Calculated properties

Compound & Space group & observed & Method & Volume [A^3/atom] \\
\hline
Li2Hg3Cd6SnTe4Se8 & P-4 & - & r2SCAN+rVV10 & 29.6 \\
Ca7Cd4Sb4Te5 & R-3m & - & r2SCAN+rVV10 & 30.4 \\
As36Co10Fe2K3 & P-3 & - & PBEsol & 16.4 \\
Ga7IrO28Ti8 & P1 & - & HSE06 & 12.5 \\
S4SnTl2Zr & C2/c & - & r2SCAN+rVV10 & 24.9 \\
N5Sc3Ti3 & P21/c & - & r2SCAN & 11.4 \\
HfNbO4 & I41md & - & r2SCAN & 12.3 \\
CrMg3O12S2 & I41/amd & - & r2SCAN & 10.5 \\
AlC2ClMo2Sc2 & P63/mmc & - & PBEsol & 13.8 \\
S29Ta14 & P1 & - & r2SCAN+rVV10 & 20.1 \\
B4Ge2Hf3 & P-3m1 & - & r2SCAN & 12.8 \\
BiMgO6Sb & P42nm & - & r2SCAN+rVV10 & 11.9 \\
TbPO4 & P21/c & TbPO4 (I41/amd): volume = 12.18 Å³/atom (diffraction) & r2SCAN+rVV10 & 11.3 \\
rubidium hexatitanate (Rb2Ti6O13) & C2/m & - & r2SCAN & 13.0 \\
Cs2NiTe3 & Cmcm & - & r2SCAN+rVV10 & 39.2 \\
ordered MoGe0.5Si1.5 & P4mm & - & r2SCAN & 13.8 \\
MnN3Ni8Zn3 & Pmmm & - & r2SCAN & 10.5 \\
magnesium silicon nitride (MgSiN2) & R-3m & - & r2SCAN & 8.4 \\
CaBe3O4 & Pmn21 & - & r2SCAN & 9.5 \\
IrPaSn & F-43m & - & r2SCAN & 23.9 \\
C2HfNb & R-3m & - & r2SCAN & 11.8 \\
orthorhombic beta-lithium aluminium oxide & - & LiAlO2 (P41212): volume = 10.52 Å³/atom (diffraction) & r2SCAN & 10.1 \\
Cs4In5Se12Ta & I-42m & - & HSE06 & 37.7 \\
FeGaO6Sr3 & Cmcm & - & r2SCAN+U & 13.8 \\
O3SbTl & R-3 & O3SbTl (P6322): volume = 17.40 Å³/atom (diffraction) & vdW-DF3-opt2 & 17.9 \\
dinickel orthosilicate spinel & - & volume = 9.30 Å³/atom (293 K, diffraction) & HSE06 & 9.3 \\
AlAsSi2 & I-42d & - & r2SCAN & 22.3 \\
BiISr2 & I41/amd & - & r2SCAN+rVV10 & 39.5 \\
vanadium(IV) oxide(M1) & P21/c & volume = 9.84 Å³/atom (diffraction) & r2SCAN+U & 9.8 \\
BaLuSeSn2Y & Pmmn & - & r2SCAN+rVV10 & 29.2 \\
ordered Zn2In1.5Al1.5SbN6 & P1 & - & r2SCAN+rVV10 & 12.7 \\
AlGa2Ta & P4/mmm & - & r2SCAN & 15.7 \\